DFT results

1. InAlAsSb (R3m, no. 160): GGA-PBE cell volume per atom 29.5 Å³/atom
2. WC (Fm-3m): LDA cell volume per atom 10.1 Å³/atom; vs measured: WC (P-6m2): volume = 10.32 Å³/atom (diffraction)
3. intermetallic BaIr2Bi2 (I4/mmm, no. 139): r²SCAN density of states within about 0.2 eV of the Fermi energy 0.551 states/eV per atom
4. CdZnTe2 (P3m1), -2% uniaxial strain along [11-20]: GGA-PBE cell volume per atom 32.5 Å³/atom
5. Cu2NiO3 (copper nickel oxide) (P42/mmc, no. 131): GGA-PBE (remark: doubtful) E_form -0.63 eV/atom
6. SiGe (P-3m1, no. 164): GGA-PBE calculated band gap 0.41 eV; vs measured: Si0.5Ge0.5 (alloy, amorphous): optical gap = 1.43 eV (film, hydrogenated a-Si,Ge:H, about 50 at.% Ge, magnetron sputtered, Tauc plot)
7. SnGeO2 (Cmc21, no. 36), P = 4.5 GPa: rev-vdW-DF2 conduction-band effective mass 0.32 m_0
8. intermetallic Mo3Cr3Pb2 (R32, no. 155): GGA-PBEsol E_form 0.52 eV/atom
9. HfZr2GeO8 (P-4m2, no. 115): r²SCAN (remark: doubtful: it includes the strain energy of another functional's geometry) E_form -3.15 eV/atom
10. SrZrSi2 (Amm2), +1% biaxial strain in the (001) plane, other dimensions held: GGA-PBE density of states at the Fermi level 0.523 states/eV per atom, average Fermi velocity 3.914 10⁵ m/s
11. Hg3CdS2Te2 (P4/mmm): GGA-PBE calculated density 8.363 g/cm^3, average distance from each atom to its closest neighbor 2.866 Å, unit cell dimension a 4.172 Å, c 11.79 Å, avg. NN distance at the Hg site (6 neighbors) 2.973 Å
12. Hf2ZrCr2N5 (R3m), +1.5% biaxial strain in the (0001) plane: MACE-MPA-0 (machine-learned potential) strain energy per atom 6.035 meV/atom, mean biaxial stress (tension positive) 5.989 GPa
13. ZnTe (F-43m): GGA-PBE cell volume per atom 29.5 Å³/atom; vs measured: volume = 28.08 Å³/atom (diffraction)
14. Zn2Si2Se3Te3 (Cm, no. 8): r2SCAN+D3(BJ) density of states within about 0.2 eV of the Fermi energy 0.250 states/eV per atom
15. HgMg4S5 (mercury magnesium sulfide) (R3m, no. 160): GGA-PBEsol Debye temperature from elastic constants 270.3 K
16. wurtzite GaP (P63mc), +1.5% biaxial strain in the (0001) plane, other dimensions held: HSE06@PBE calculated band gap 1.79 eV; vs measured: GaP (P63mc): band gap = 2.19 eV (nanostructure, film, 10 K, photoluminescence excitation)
17. WAsI (P-6m2): LDA density of states within about 0.2 eV of the Fermi energy 0.733 states/eV per atom
18. intermetallic FePtPdNi (Pmmm, no. 47): GGA-PBEsol cell volume per atom 13.1 Å³/atom
19. c-ZrO2: r²SCAN (remark: without LO-TO splitting) highest optical phonon frequency at Γ 575 cm^-1; vs measured: ZrO2 (monoclinic, P21/c): highest zone-centre phonon = 757 cm⁻¹ (highest Raman-active mode, Raman spectroscopy)
20. Sr2TiMoTe6 (strontium titanium molybdenum telluride) (P-3m1, no. 164): GGA-PBE density of states within about 0.2 eV of the Fermi energy 0.735 states/eV per atom
21. Sr2MgIrO6 (Fm-3m): GGA-PBE (remark: not the ground state) cell volume per atom 12.6 Å³/atom
22. Li2SnWO6 (P4/m): WC calculated band gap 2.23 eV
23. Cs2K2Co3O5 (cesium potassium cobalt oxide) (P-1, no. 2): PBE+U highest spin moment of any atom 2.610 μ_B
24. VNbS4 (vanadium niobium sulfide) (Cmmm, no. 65), +3% (001) biaxial strain, out-of-plane dimension fixed: GGA-PBE density of states within about 0.2 eV of the Fermi energy 0.647 states/eV per atom, spin polarization near the Fermi level 43.05 %, highest spin moment of any atom 1.204 μ_B, strain energy per atom 20.39 meV/atom, mean biaxial stress (tension positive) 5.412 GPa
25. Zn2SSe (P-4m2, no. 115), +0.5% (001) biaxial strain: GLLB-SC conduction-band effective mass 0.15 m_0
26. rock-salt TiN (Fm-3m, no. 225): GGA-PBE cell volume per atom 9.6 Å³/atom; vs measured: volume = 9.51 Å³/atom (diffraction)
27. Sr3ZrTi2O9 (strontium zirconium titanium oxide) (P4/mmm, no. 123), +1.6% (001) biaxial strain: MACE-MPA-0 (machine-learned potential) strain energy per atom 6.957 meV/atom, mean biaxial stress (tension positive) 5.126 GPa
28. MgZnO2 (P-4m2): GGA-PBE static dielectric constant ε_0 7.7
29. B2NP (P3m1, no. 156): GFN1-xTB (tight binding) conduction-band effective mass 0.74 m_0
30. Bi2O3 (Fd-3m): LDA direction-averaged hole mass m_h (harmonic mean) 2.308 m_0
31. Mg2Cd3Zn3O8 (P3m1), -1.2% uniaxial strain along [0001]: MACE-MPA-0 (machine-learned potential) strain energy per atom 0.682 meV/atom, applied uniaxial stress (σ > 0 for tension) -1.278 GPa
32. BaMnSb2 (I4/mmm), -0.75% uniaxial strain along [001]: MACE-MPA-0 (machine-learned potential) cell volume per atom 30.7 Å³/atom; vs measured: unstrained BaMnSb2 (I4/mmm): volume = 31.22 Å³/atom (diffraction)